## Cu₂GeTe₃ in Imm2, #44
mBEEF results
theoretical band gap: 0.0 eV

## Cd₂ZnS₂Te in I4̄m2, #119
DD-PBE0 results
theoretical band gap: 1.5 eV

## ZnS in P3m1, #156, (112̄0) in-plane biaxial strain of +1%
DFT-HSE06 results
theoretical band gap: 3.3 eV
measured: unstrained ZnS (phase not stated): band gap 3.54 eV (298 K)

## CuInSSe in I2₁2₁2₁, #24
DFT-HSE06 results
theoretical band gap: 1.0 eV
measured: CuInSSe (I-42d): band gap 1.25 eV (powder, diffuse reflectance)

## BiSbSTeSe in Cm, #8
HSE06+D3(BJ) results
theoretical band gap: 0.6 eV

## XeBr2 in I4/mmm
HSE06+D3 results
theoretical band gap: 3.4 eV

## Hg2Cd3S4Se in R3m
mBEEF results
theoretical band gap: 0.4 eV

## ZrPdGeSi in Pmn2₁, #31
DFT-HSE06 results
theoretical band gap: 0.0 eV

## BeHg₃S₄ in I4̄2m, #121, (001) in-plane biaxial strain of +1%
DFT-HSE06 results
theoretical band gap: 1.4 eV

## MgZr₄Cu in P4/mmm, #123
DFT-HSE06 results
theoretical band gap: 0.0 eV

## In4Sb3P in P-43m
DFT-HSE06 results
theoretical band gap: 0.3 eV

## HfSn₂S₆ in P3̄1m, #162, in the HfTi₂S₆ lattice
HSE06+D3(BJ) results
theoretical band gap: 1.4 eV

## Li₂GeO₃ in Cmc2₁, #36, in the Li₂SiO₃ lattice
mBJ results
theoretical band gap: 6.3 eV
measured: unstrained Li2GeO3 (Cmc21): optical gap 6.0 eV

## Y4In3GaSe2 in Pm, +2.4% uniaxial strain along [010]
DFT-r2SCAN results
theoretical band gap: 0.0 eV

## rhombohedral LaFeO₃
DFT-HSE06 results
remark: doubtful
theoretical band gap: 1.9 eV

## Ti₃TaIn₂ in P4/mmm, #123
HISS results
theoretical band gap: 0.0 eV

## KInGe in P6̄m2, #187
DFT-HSE06 results
theoretical band gap: 0.0 eV

## Zr₂PbGeS₆Se₂ in Cm, #8
HISS results
theoretical band gap: 1.3 eV

## Co₂SbAsO₂ in P2₁, #4
SOGGA11-X results
theoretical band gap: 3.8 eV

## CuAu-ordered CuAlSe₂
N12-SX results
theoretical band gap: 2.0 eV
measured: CuAlSe2 (chalcopyrite, I-42d): band gap 2.67 eV

## MoPt5 in Cmmm
HSEsol results
theoretical band gap: 0.0 eV

## ZrAg₃ in P6₃/mmc, #194
r2SCAN+SOC results
theoretical band gap: 0.0 eV

## B3 BeSe, at a pressure of 20 GPa
DSH results
theoretical band gap: 3.5 eV
measured: BeSe (adamantine, F-43m) at ambient pressure: band gap 4.3 eV (300 K)

## Ti₂PtAu in Cmmm, #65
HISS results
theoretical band gap: 0.0 eV